Simulation summary

Q: What does MACE-MPA-0 (machine-learned potential) give for the manganese germanide MnGe₄ (space group Im-3m)?
A: The lowest Γ-point phonon frequency excluding acoustic modes (imaginary reported as negative) is -90.37 cm⁻¹.

Task: estimate the GFN1-xTB (tight binding) result for Si₃C (space group R-3m).
Answer: electronic density of states near the Fermi level (within about 0.2 eV) 0.099 states/eV per atom

Q: What does mBEEF give for CdAu2Sn (space group Fm-3m)?
A: The mean atomic volume is 20.0 Å^3/atom.

Task: estimate the LDA result for Mg₂LaZn₃ intermetallic (space group P6/mmm).
Answer: electronic density of states near the Fermi level (within about 0.2 eV) 0.436 states/eV per atom

Task: estimate the PBEsol result for YCuSn intermetallic (space group P6₃mc) (cell parameters taken from YAuSn).
Answer: electronic density of states near the Fermi level (within about 0.2 eV) 0.164 states/eV per atom

Q: What does PBEsol give for low cristobalite (SiO₂) (-0.5% (001) biaxial strain)?
A: The calculated E_g^dir is 5.569 eV.
Experimentally, unstrained SiO2 (P42/mnm) has an optical gap of 8.75 eV (single crystal, 290 K, optical absorption threshold).

Task: estimate the HSE06+D3(BJ) result for CuAgBr₂Cl₂ (space group C2) (remark: not the ground state; doubtful: the cell isn't fully relaxed).
Answer: calculated bandgap 0.00 eV

Q: What does vdW-DF2 give for LaAuAl (space group C2/m)?
A: The calculated bandgap is 0.00 eV.

Task: estimate the LDA result for the strontium silver oxide SrAgO₂ (space group P4/mmm).
Answer: Debye temperature from elastic constants 408.4 K

Task: estimate the PET-OMAD-S (machine-learned potential) result for Sr₃S₂Te (space group P-3m1).
Answer: incompressibility 45 GPa

Q: What does r²SCAN+rVV10 give for ZrNi2Si2 (space group I4/mmm)?
A: The mean atomic volume is 13.5 Å^3/atom.
Experiment gives it a volume of 13.61 Å³/atom (diffraction).

Task: estimate the PET-MAD-S 1.6 (machine-learned potential) result for the cadmium mercury telluride CdHg₃Te₄ (space group P-4m2).
Answer: lowest Γ-point phonon frequency excluding acoustic modes (imaginary reported as negative) 14.77 cm⁻¹

Q: What does HSE06 give for the molybdenum nitride MoN₂ (space group P-6m2) (under 16 GPa pressure)?
A: The calculated bandgap is 1.41 eV.

Task: estimate the SG4 result for Hf₃In intermetallic (space group Pm-3n) (under 6 GPa pressure).
Answer: mean atomic volume 20.1 Å^3/atom

Task: estimate the PET-OMat-S (machine-learned potential) result for Cu₄SnGeS₆ (space group Cm) (+1% (100) biaxial strain) (remark: without LO-TO splitting).
Answer: highest-frequency Γ mode without LO–TO splitting 345 cm⁻¹

Task: estimate the optB88-vdW result for the cadmium tin zinc oxide CdSn₂ZnO₄ (space group Pm).
Answer: direction-averaged hole mass m_h (harmonic mean) 0.661 m0

Q: What does LDA give for Ti₃Cr₂ intermetallic (space group R-3m)?
A: The electronic density of states near the Fermi level (within about 0.2 eV) is 1.059 states/eV per atom.

Task: estimate the rev-vdW-DF2 result for InGeBiS (space group P3m1).
Answer: G_VRH 16.60 GPa, VRH-averaged elastic modulus E 42.22 GPa, c11 73.05 GPa, c12 21.30 GPa and c13 20.32 GPa

Q: What does PBEsol give for Ni₂AuAl intermetallic (space group P4/mmm)?
A: The ⟨v_F⟩ is 2.525 10⁵ m/s, the G_VRH is 89.68 GPa, the VRH-averaged elastic modulus E is 233.0 GPa, the c11 is 282.0 GPa, the c12 is 130.5 GPa and the c13 is 162.2 GPa.

Task: estimate the PBEsol result for Heusler Co₂MnTi (remark: without LO-TO splitting).
Answer: highest-frequency Γ mode without LO–TO splitting 267 cm⁻¹

Task: estimate the MACE-MPA-0 (machine-learned potential) result for the sodium barium lanthanum chloride NaBaLaCl₆ (space group P3) (cell parameters taken from NaBaLaBr₆).
Answer: lowest Γ-point phonon frequency excluding acoustic modes (imaginary reported as negative) 31.52 cm⁻¹

Q: What does PBEsol give for Ag₂In intermetallic (space group C2/c)?
A: The lattice constant a is 8.816 angstrom, the cell parameter along the b axis is 5.153 angstrom, the lattice constant c is 5.706 angstrom, the density is 10.02 g/cc, the ⟨d_NN⟩ is 2.897 angstrom and the interaxial angle β in the conventional cell is 122.2 degrees.

Task: estimate the PBEsol result for KLi2SbSe3S (space group Cm).
Answer: mean atomic volume 25.8 Å^3/atom

Task: estimate the PBEsol result for Ag2Zn2AlGaTe6 (space group P1).
Answer: incompressibility 49 GPa

Task: estimate the MS-B86bl result for MnNbPt₂ intermetallic (space group P4/mmm).
Answer: heat of formation -0.64 eV/atom

Q: What does MACE-MPA-0 (machine-learned potential) give for Al₃GaSb₂Bi₂ (space group Fmm2)?
A: The G_VRH is 20.94 GPa, the VRH-averaged elastic modulus E is 55.11 GPa, the Γ-point frequency of the computational cell's topmost phonon branch is 273.1 cm⁻¹, the mixing enthalpy with respect to P-4m2 Ga₂SbBi and P-4m2 Al₂SbBi is -1.093 meV atom⁻¹, the Poisson's ratio (Hill) is 0.316 and the polycrystalline longitudinal elastic wave velocity v_l is 3.808 km s⁻¹.

Task: estimate the r²SCAN+SOC result for MoRh₂Cu intermetallic (space group Pmmm).
Answer: mean atomic volume 13.6 Å^3/atom

Q: What does rVV10 give for As₂SSe₂ (space group C2/m)?
A: The Γ-point frequency of the computational cell's topmost phonon branch is 246.2 cm⁻¹.

Q: What does HSE06 give for CdGaSbS (space group R3m)?
A: The lattice constant a is 4.267 angstrom, the lattice constant c is 20.77 angstrom, the density is 5.113 g/cc, the ⟨d_NN⟩ is 2.480 angstrom and the S–neighbour distance averaged over the 4 closest atoms is 2.550 angstrom.

Task: estimate the r²SCAN+D3(BJ)-ATM+SOC result for the scandium indium gallium nitride ScIn₂Ga₂N₅ (space group Imm2).
Answer: calculated E_g^dir 1.238 eV

Q: What does PBEsol give for Sc3InAl2N6 (space group P-3m1)?
A: The calculated bandgap is 1.09 eV.

Q: What does r²SCAN give for the vanadium nickel silicide V₂NiSi₂ (space group Immm) (cell parameters taken from Nb₂NiSi₂) (remark: without LO-TO splitting)?
A: The highest-frequency Γ mode without LO–TO splitting is 467 cm⁻¹.